At the PBE+D3 level, γ-BrCu (space group F-43m) shows a static k value of 8.4. Measurements on it find a static permittivity of 7.9 (300 K).
According to vdW-DF-cx, NaO$_{6}$Si$_{2}$V (space group C2/c) has a unit cell dimension a of 9.724 Å, a unit cell dimension b of 8.723 Å, a unit-cell parameter c of 5.252 Å and a unit cell parameter beta of 106.47 °. Experimentally, it has a = 9.634, b = 8.741, c = 5.296 Å (on the paper's own axes).